DFT results

manganese(II) oxide (MnO) in Cm, No. 8, external pressure of 4 GPa
functional: BLYP
magnetic moment: 0.00 Bohr magnetons per atom

tritin tetroxide (Sn₃O₄) in P2₁/c, No. 14, (100) plane strained biaxially by +3%, remaining dimensions unchanged
functional: r2SCAN+rVV10
calculated Eg^dir: 2.600 eV

Ag₃ScAs₂O₈ in C2/m, No. 12
functional: r2SCAN
ΔHf: -1.50 eV per atom

AgMnS2 in P63/mmc, on the lattice of AgNiS2
functional: PBEsol+SOC
magnetic moment: 0.51 Bohr magnetons per atom

FePt in R-3m
functional: SCAN
ΔHf: -0.29 eV per atom
measured: FePt (P4/mmm): formation enthalpy = -45.9 kJ/mol (give or take 0.02)

CuCNTe in P6₃mc, No. 186
functional: PBEsol
bulk elastic modulus: 43 GPa

intermetallic MnIr₃Al₂ in P3̄m1, No. 164, external pressure of 5 GPa
functional: PBEsol+SOC
calculated band gap: 0.00 eV

ordered Mg₀.₅Zn₀.₅S₀.₂₅Se₀.₇₅ in R3m, No. 160, using the Cd₂Zn₂SSe₃ cell parameters
functional: r2SCAN
harmonic mean of the directional hole effective masses: 0.457 mₑ